DFT results

crystal; symmetry; system; method; result; experiment
CuInGeS₄; I-4; +3% biaxial strain in the (100) plane; DFT (LDA); calculated smallest direct gap 0.930 eV; -
ZrSn2S2Se4; P3m1; -; M06-SX; calculated smallest direct gap 1.884 eV; -
α-PbO; P4/nmm; +0.8% uniaxial strain along [100]; TM; calculated smallest direct gap 2.299 eV; unstrained PbO (P4/nmm): smallest direct gap 2.84 eV (300 K, optical absorption)
CsLi2RhCl6; R-3; at 6 GPa; DFT-r2SCAN; calculated smallest direct gap 2.459 eV; -
Al₄NPAs₂; Pm; -; HSEsol; calculated smallest direct gap 0.392 eV; -
Ga5Sc3N8; P3m1; on the lattice of Ga5Al3N8; DD-RSH-CAM; calculated smallest direct gap 4.698 eV; -
Ca₃Sr₃As₄P₂; P-62m; -; DFT-HSE06; calculated smallest direct gap 1.494 eV; -
NaBrF₂; P6₃/mmc; at 12 GPa; GW (G0W0@r2SCAN); calculated smallest direct gap 4.555 eV; -
chalcopyrite CuInTe₂; -; -1% uniaxial strain along [100]; DFT-HSE06; "calculated smallest direct gap 1.010 eV; energy relative to the unstrained cell 0.339 meV/atom; uniaxial stress, positive in tension -0.360 GPa"; unstrained CuInTe2 (I-42d): band gap 1.06 eV
InVO₄; P2/c; on the lattice of InTaO4; r2SCAN+SOC; calculated smallest direct gap 1.861 eV; -
GaVO4; C2/m; -; DFT-r2SCAN; calculated smallest direct gap 2.687 eV; -
Sr₂CdPbTe₄; P2/m; -; GW (G0W0@PBEsol); calculated smallest direct gap 1.728 eV; -
TiGe₂O₆; P-31m; -; DFT-HSE06; calculated smallest direct gap 4.138 eV; -
ZnTe; -; -2.4% uniaxial strain along [110]; RS-DDH; calculated smallest direct gap 1.958 eV; unstrained ZnTe (cubic, F-43m): band gap 2.26 eV (300 K)
MgAc₂O₄; I4/mmm; -; DFT-r2SCAN; calculated smallest direct gap 3.137 eV; -
ordered Mg₀.₅Zn₀.₅O; C2/m; at 2.5 GPa; DFT-HSE06; calculated smallest direct gap 4.359 eV; Mg0.5Zn0.5O (alloy, P63mc): band gap 4.5 eV (film)